First-principles data

In2Pb2Se5 in No. 164, in the unit cell of Pb2Bi2Se5 by DFT-LDA (remark: doubtful: the gap is so narrow that the bands may be crossed or inverted) -> calculated band gap 0.1 eV
W4Li3O12 in No. 229 by DFT-LDA -> calculated band gap 0.0 eV
Cu2NiCo in No. 156 by DFT (PBEsol) -> volume 11 Å³/atom
ordered ZrSe0.5Te1.5 in No. 164, ordered P-3m1 structure with 20% unlike-atom pairs by PBE+D3(BJ) -> density of states within about 0.4 eV of the Fermi level 0.461 states/eV per atom, energy relative to the P3m1 order with 20% unlike pairs -0.224 meV/atom
CaTaVO6 in F-43m by MACE-MPA-0+D3(BJ) (machine-learned potential) -> volume 13 Å³/atom
hexagonal niobium disilicide by r2SCAN meta-GGA -> volume 15 Å³/atom [observed: volume = 14.60 Å³/atom (diffraction)]
Co4Al3Fe in P4/mmm, +3% biaxial strain in the (100) plane by rev-vdW-DF2 -> largest spin moment on one atom 2.786 μB
Y2InPb5 in I4/mmm by DFT (PBE) -> volume 29 Å³/atom
zinc-blende GaBi in F-43m by DFT (PBE) (remark: without LO-TO splitting) -> highest zone-center phonon 172 cm-1
Co3V in No. 139 by MACE-MPA-0 (machine-learned potential) -> shear modulus (Hill average) 105.8 GPa, Young's modulus (Hill average) 273.9 GPa, elastic constant C11 319.2 GPa, elastic constant C12 177.1 GPa, elastic constant C13 171.8 GPa, elastic constant C33 311.2 GPa
ordered Si2.75Ge0.25N4 in No. 1, uniaxial strain ε = +1% along [001] by SevenNet-l3i5+D3(BJ) (machine-learned potential) -> energy relative to the unstrained cell 1.060 meV/atom, uniaxial stress, positive in tension 3.174 GPa
2H-CuGaO2 in P63/mmc by DFT (PBE) -> bulk modulus 150 GPa [observed: CuGaO2 (delafossite, R-3m): bulk modulus = 202 GPa (powder)]
beta-gallia by DFT (PBEsol) -> calculated band gap 2.2 eV [observed: band gap = 4.9 eV (bulk)]
hcp technetium in No. 194 by SevenNet-l3i5 (machine-learned potential) -> bulk modulus 292 GPa [observed: bulk modulus = 281 GPa]
Cd6Se5Te in Cm, -1.6% biaxial strain in the (100) plane by DFT-LDA (remark: doubtful: the gap is so narrow that the bands may be inverted) -> electron effective mass 0.04 m_e
ordered Mg0.5Zn0.5La3 in No. 123 by r2SCAN meta-GGA -> density of states within about 0.2 eV of the Fermi level 1.141 states/eV per atom